| compound | space group | system | expt. | method | remark | result |
|---|---|---|---|---|---|---|
| Ge(100)-(2×1), with one H on each dimer atom | - | etch step (*Ge)2(*GeH)GeH + NH3(g) → (*Ge)(*GeH)GeH(NH2) + *GeH (NH3 breaking the Ge-Ge back bond), 1.28 nm² cell | - | RPBE//r²SCAN+rVV10 | r2SCAN+rVV10 missed its lab check on barriers | activation barrier (from the adsorbed state) 1.73 eV; transition-state energy (relative to the separated reactants) 1.86 eV; reverse barrier 0.50 eV; overall barrier (largest rise from any state to a later one) 1.86 eV |
| interstitial La in amorphous Ru50Ta50 | - | relaxed from the largest voids, mean over sites | - | PBEsol on r²SCAN geometries | the same calculation in r2SCAN missed its lab check; a learned potential made the glass; other atoms move most in some hops; single hops understate the barrier to diffusion | barrier of the easiest single hop 1.87 eV |
| the gas-phase dissociation BF3(OH2)⁻ (in loosely held pieces) → BF2(OH2) + F⁻ | - | - | - | ωB97M-V//ωB97X-D3(BJ) | not checked against measurements | dissociation energy at 0 K 4.17 eV |
| 4H-SiC | P6_3mc | Mg_Si–Vac_Si center, 4H polytype, charge +1, spin 3/2, on the quasi-cubic site of Si and the quasi-cubic site of Si, about C1 symmetry, nucleus: Mg with 4 C at 2.10 to 2.49 Å, part of the defect, 3.6 Å from the atom with the most spin | - | DFT-HSE06 | a state with opposed spins is lower; the ground state is unsure; the isotropic part lacks core polarization | isotropic ²⁵Mg hyperfine coupling a 3.03 MHz; axial ²⁵Mg hyperfine coupling b (A∥ = a + 2b) -1.02 MHz |
| LiIrIn2 | Fm-3m | - | a = 6.464 Å (diffraction) | DFT-PBEsol | - | lattice constant a 6.446 Å |
| β-Si3N4(0001) with 6.0 × 10¹⁴ cm⁻² OH and 6.0 × 10¹⁴ cm⁻² NH | - | reaction O-[C3H9Si]* + MoCl5 → O-MoCl4* + [C3H9Si]Cl at a full inhibitor layer of (dimethylamino)trimethylsilane (bound by SiMe3(NMe2) + H* → SiC3H9* + C2H7N; 2.0 per nm²), less one molecule per cell,, 1.50 nm² cell, gas at 10 Pa | - | transition-state theory on optB88-vdW//r²SCAN+rVV10 | not checked against measurements; an unconfirmed saddle; the slab has a lower form; with estimated vibrations | log10 of the rate constant of the reaction from the adsorbed state in s⁻¹ (400 °C) -10.5 |
| Si(111), each top Si atom capped by one H, after adsorption of 3.5 H nm⁻² | - | removal of one surface atom as SiH4(g), 1.15 nm² cell | - | HSE06//r²SCAN+rVV10 | not checked against measurements; a rebuilt layer, which a real surface needn't reach; an upper bound | removal energy (at the easiest site found, with any ligands taken from the surface) 1.27 eV |
| an O vacancy near the interface of amorphous SiO2 on amorphous InGaZnO4 | - | 4.1 Å into the amorphous SiO2 from interface 1, at a site bonded to 2 Si | - | TASK | one site in one model; one charge is only metastable; not converged with the cell's size; the same calculation in HSE06 missed its lab check | transition level above valence band of amorphous InGaZnO4 (+2/+1) 2.50 eV |